{"formula": "Cd₃BeS₂Te₂", "sg": "Pm", "xc": "LC-ωPBE", "theoretical band gap [eV]": 6.11}
{"formula": "BaRu2Sb2", "sg": "I4/mmm", "xc": "MS2", "density of states within about 0.2 eV of the Fermi level [states/eV per atom]": 0.366}
{"formula": "Sc4AsSe3", "sg": "I4/mmm", "xc": "PBEsol", "volume [Å³ per atom]": 19.7}
{"formula": "CrAsS₄", "sg": "C2/m", "case": "relaxed from C2/m polymorph 2", "xc": "r²SCAN", "density of states within about 0.2 eV of the Fermi level [states/eV per atom]": 0.321, "spin polarisation near the Fermi level [%]": 44.84, "largest spin moment on one atom [μB]": 2.634}
{"formula": "MgCd₂Zn₄Te₇ (magnesium cadmium zinc telluride)", "sg": "R3m", "case": "(0001)-plane biaxial strain: +0.75%", "xc": "r²SCAN", "lattice constant a [Å]": 4.471, "lattice constant c [Å]": 76.32, "density [g/cm³]": 5.293, "mean distance to the nearest neighbour [Å]": 2.690, "shortest distance from Te to its first shell of neighbours [Å]": 2.644, "longest distance from Te to its first shell of neighbours [Å]": 2.828}
{"formula": "Hf3Fe2Ni", "sg": "I4/mmm", "case": "I4/mmm order with 67% unlike pairs", "xc": "PET-OMat-S (machine-learned potential)", "transverse speed of sound in a polycrystal [km/s]": 2.159, "elastic Debye temperature [K]": 288.4}
{"formula": "Ta-Co compound TaCo₂", "sg": "I4/mmm", "xc": "r²SCAN", "volume [Å³ per atom]": 13.3, "measured": "TaCo2 (Fd-3m): volume = 12.59 Å³/atom (diffraction)"}
{"formula": "tetragonal Cu₂CdGeSe₄", "xc": "PBE0", "onset of strong absorption (10 per μm) [eV]": 2.175, "reflectance at 589 nm [%]": 28.84, "refractive index at 589 nm": 3.262, "extinction coefficient at 589 nm": 0.415, "refractive index at 193 nm": 2.590, "extinction coefficient at 193 nm": 1.512}
{"formula": "MoTaS4", "sg": "Pmmn", "xc": "r²SCAN+D3(BJ)", "volume [Å³ per atom]": 18.7}
{"formula": "W3Se5Te", "sg": "Cm", "xc": "PET-OMAD-S (machine-learned potential)", "remark": "doubtful: it includes the strain energy of another functional's geometry", "energy of formation [eV per atom]": -0.48}
{"formula": "CeZrSbO₆", "sg": "P312", "xc": "PBEsol+SOC", "net moment [μB per atom]": 0.09}
{"formula": "Co-Pt-Cu compound Co₃Pt₃Cu", "sg": "Cm", "xc": "EAM (force field)", "volume [Å³ per atom]": 12.6}